SevenNet-l3i5 (machine-learned potential) gives tetragonal HfPb2 (P4/nmm, #129) (remark: without LO-TO splitting) a highest Γ-point phonon frequency of 112 cm-1.

PET-MAD-S 1.6 (machine-learned potential) gives rock salt tin monotelluride (uniaxial strain ∥ [001]: -0.75%) (remark: without LO-TO splitting) a highest Γ-point phonon frequency of 24 cm-1. When unstrained SnTe (rock salt, Fm-3m) is measured, the zone-centre TO phonon is 25.8 cm⁻¹ (4 K).

r2SCAN predicts that tetragonal Zr4C5 (I4/m, #87) (lattice fixed to that of Ti4C5) (remark: without LO-TO splitting) has a highest Γ-point phonon frequency of 742 cm-1.

PBEsol predicts that Cd3Hg2Se5 (R3m) (-0.5% biaxial strain in the (10-10) plane) (remark: without LO-TO splitting) has a highest Γ-point phonon frequency of 190 cm-1.

r2SCAN+D3(BJ) predicts that Nb2CP2 (C2/m) (remark: without LO-TO splitting) has a highest Γ-point phonon frequency of 631 cm-1.

PBEsol predicts that tetragonal Zr4Ta4HgAu3 (I4mm, #107) (remark: without LO-TO splitting) has a highest Γ-point phonon frequency of 201 cm-1.

PBEsol predicts that orthorhombic Mg4SSeTe2 (Amm2, #38) (remark: without LO-TO splitting) has a highest Γ-point phonon frequency of 300 cm-1.

r2SCAN predicts that orthorhombic SrLaAuS3 (Cmcm, #63) (remark: without LO-TO splitting) has a highest Γ-point phonon frequency of 283 cm-1.

PBEsol gives orthorhombic Hf2ZrGa3 (Cmmm, #65) (under biaxial strain of +2.25% in the (001) plane) (remark: without LO-TO splitting) a highest Γ-point phonon frequency of 215 cm-1.

r2SCAN predicts that orthorhombic HgMn3STe3 (Amm2, #38) (lattice fixed to that of HgZn3STe3) (remark: without LO-TO splitting) has a highest Γ-point phonon frequency of 318 cm-1.

PBEsol gives tetragonal NiPdZn2As2 (P-4m2, #115) (+1.5% [100] uniaxial strain, lateral dimensions fixed) (remark: without LO-TO splitting) a highest Γ-point phonon frequency of 230 cm-1.

PBEsol predicts that tetragonal In2BP3 (I-4m2, #119) (under biaxial strain of -1.2% in the (001) plane) (remark: without LO-TO splitting) has a highest Γ-point phonon frequency of 612 cm-1.

PBEsol predicts that hexagonal tungsten silicide (+1% [1-100] uniaxial strain, lateral dimensions fixed) (remark: without LO-TO splitting) has a highest Γ-point phonon frequency of 416 cm-1. When WSi2 (I4/mmm) is measured, the highest zone-centre phonon is 450 cm⁻¹ (film, Raman scattering).

r2SCAN predicts that AlB2N3 (P63mc) (at 4 GPa) (remark: without LO-TO splitting) has a highest Γ-point phonon frequency of 1271 cm-1.

r2SCAN gives orthorhombic SrPbHf2O6 (Imm2, #44) (remark: without LO-TO splitting) a highest Γ-point phonon frequency of 824 cm-1.

r2SCAN gives tetragonal KNa2VO4 (I-42m, #121) (remark: without LO-TO splitting) a highest Γ-point phonon frequency of 832 cm-1.

PET-OMAD-S (machine-learned potential) gives orthorhombic MgCdSeS (Pmm2, #25) (under biaxial strain of -2.25% in the (001) plane) (remark: without LO-TO splitting) a highest Γ-point phonon frequency of 269 cm-1.

r2SCAN gives Sc3InAl2N6 (P-3m1) (remark: without LO-TO splitting) a highest Γ-point phonon frequency of 737 cm-1.

r2SCAN predicts that 9R-barium ruthenium trioxide (R-3m, #166) (remark: without LO-TO splitting) has a highest Γ-point phonon frequency of 645 cm-1. In the lab, BaRuO3 (R-3m) shows a highest zone-centre phonon of 625 cm⁻¹ (9-layer polytype, single crystal, 300 K, Raman scattering).

HSE06 gives Zr4Si2CN (P-3m1) (-1.5% biaxial strain in the (0001) plane) (remark: without LO-TO splitting) a highest Γ-point phonon frequency of 602 cm-1.

PET-OMat-S (machine-learned potential) gives monoclinic SnSi6C (Pm, #6) ((100)-plane biaxial strain: -2.25%, cell clamped out of plane) (remark: without LO-TO splitting) a highest Γ-point phonon frequency of 739 cm-1.

optPBE-vdW gives rhombohedral palladium(IV) oxide (PdO2) (R-3m, #166) (remark: without LO-TO splitting) a highest Γ-point phonon frequency of 558 cm-1.

PET-MAD-S 1.6 (machine-learned potential) gives cubic PtGaSi (F-43m, #216) (remark: without LO-TO splitting) a highest Γ-point phonon frequency of 226 cm-1.

LDA predicts that triclinic In2Se5S (P1, #1) (uniaxial strain ∥ [001]: +2%) (remark: without LO-TO splitting) has a highest Γ-point phonon frequency of 293 cm-1.